Calculated properties

Q: What does optB88-vdW give for WSeTe in P3m1 (remark: doubtful)?
A: The electronic density of states near the Fermi level (within about 0.2 eV) is 0.335 states/eV per atom.

Task: estimate the r2SCAN+rVV10 result for Sn3SiC2 in P3m1.
Answer: electronic density of states near the Fermi level (within about 0.2 eV) 0.261 states/eV per atom

Q: What does LDA give for bcc elemental silver?
A: The electronic density of states near the Fermi level (within about 0.2 eV) is 0.270 states/eV per atom and the average vF is 13.96 10⁵ m/s.

Q: What does PBEsol+D3(BJ) give for Ag2In3 in C2/m?
A: The electronic density of states near the Fermi level (within about 0.2 eV) is 0.347 states/eV per atom.

Task: estimate the GFN1-xTB (tight binding) result for TaSi4C5 in P3m1.
Answer: electronic density of states near the Fermi level (within about 0.2 eV) 0.287 states/eV per atom

Task: estimate the PBE+D3(BJ) result for SnSeTe in P3m1.
Answer: electronic density of states near the Fermi level (within about 0.2 eV) 0.450 states/eV per atom and average vF 5.810 10⁵ m/s

Task: estimate the PBE result for HfZrCu2Si4 in P4mm (+2% (001) biaxial strain).
Answer: electronic density of states near the Fermi level (within about 0.2 eV) 0.409 states/eV per atom, energy difference ΔE with respect to the unstrained lattice 8.826 meV atom⁻¹ and average in-plane stress (tensile positive) 4.511 GPa

Task: estimate the rev-vdW-DF2 result for TiTa2NbC4 in R3m.
Answer: electronic density of states near the Fermi level (within about 0.2 eV) 0.311 states/eV per atom

Q: What does PBEsol give for MoSiC2 in P3m1 (under an applied pressure of 16 GPa)?
A: The electronic density of states near the Fermi level (within about 0.2 eV) is 0.389 states/eV per atom.

Q: What does PBE+D3(BJ) give for a two-dimensional crystal of CuSnO2 (-1% uniaxial strain along the shortest lattice vector) (remark: doubtful)?
A: The electronic density of states near the Fermi level (within about 0.2 eV) is 0.240 states/eV per atom.

Q: What does WC give for CuO in P4/nmm?
A: The electronic density of states near the Fermi level (within about 0.2 eV) is 0.497 states/eV per atom and the average vF is 4.776 10⁵ m/s.

Task: estimate the AM05 result for TaGe in F-43m.
Answer: electronic density of states near the Fermi level (within about 0.2 eV) 0.864 states/eV per atom and average vF 3.625 10⁵ m/s

Q: What does r2SCAN+rVV10 give for CrVS4 in P-6m2?
A: The electronic density of states near the Fermi level (within about 0.2 eV) is 0.144 states/eV per atom, the spin polarisation of the electronic states near the Fermi level is -41.13 % and the maximum atom-resolved spin moment is 0.925 μB.

Experiment gives unstrained CsMn2P2 (I4/mmm) an ordered moment of 2.94 μB (for Mn, 3.5 K, neutron powder diffraction).
Task: estimate the PW91 result for CsMn2P2 in I4/mmm (ε_biax = +1.6% in the (001) plane, all other strains zero).
Answer: electronic density of states near the Fermi level (within about 0.2 eV) 0.768 states/eV per atom, spin polarisation of the electronic states near the Fermi level -74.01 %, maximum atom-resolved spin moment 1.750 μB, energy difference ΔE with respect to the unstrained lattice 3.979 meV atom⁻¹ and average in-plane stress (tensile positive) 1.865 GPa

Task: estimate the LDA result for AgInSn2 in P-6m2 (remark: doubtful).
Answer: electronic density of states near the Fermi level (within about 0.2 eV) 0.446 states/eV per atom

Q: What does PBE give for LaCu2 in P6/mmm?
A: The electronic density of states near the Fermi level (within about 0.2 eV) is 0.630 states/eV per atom and the average vF is 5.324 10⁵ m/s.

Q: What does PBE give for ScN in Fm-3m (at 16 GPa)?
A: The electronic density of states near the Fermi level (within about 0.2 eV) is 0.029 states/eV per atom.

Task: estimate the PBE result for Ni2HfMnO6 in R3 (with the lattice vectors of Ni2HfTiO6).
Answer: electronic density of states near the Fermi level (within about 0.2 eV) 1.056 states/eV per atom and maximum atom-resolved spin moment 0.000 μB

Q: What does PBE give for Ga3Al2N2As3 in R3m?
A: The electronic density of states near the Fermi level (within about 0.2 eV) is 0.087 states/eV per atom.

Q: What does PBEsol give for HfTiN2 in Pmmn (+1.5% (001) biaxial strain)?
A: The electronic density of states near the Fermi level (within about 0.2 eV) is 0.372 states/eV per atom, the energy difference ΔE with respect to the unstrained lattice is 7.898 meV atom⁻¹ and the average in-plane stress (tensile positive) is 8.098 GPa.

Q: What does LAK give for WAl in Cmcm?
A: The electronic density of states near the Fermi level (within about 0.2 eV) is 0.538 states/eV per atom and the average vF is 4.154 10⁵ m/s.

Q: What does PBEsol give for a sheet of GeIn2Te4?
A: The electronic density of states near the Fermi level (within about 0.2 eV) is 0.236 states/eV per atom.

Q: What does LDA (VWN) give for B11 TiCu?
A: The electronic density of states near the Fermi level (within about 0.2 eV) is 0.600 states/eV per atom and the average vF is 3.855 10⁵ m/s.

Q: What does PBEsol give for MoGeSi in I4mm?
A: The electronic density of states near the Fermi level (within about 0.2 eV) is 0.127 states/eV per atom.